Calculated properties

## triclinic FeO$_{4}$P (space group #2)
r2SCAN+U results
cell volume per atom: 13 A^3/atom
experiment: FeO4P (P3121): volume 13.73 Å³/atom (diffraction)

## cubic BiNaO$_{3}$ (space group #227)
r²SCAN results
formation energy: -1.2 eV/atom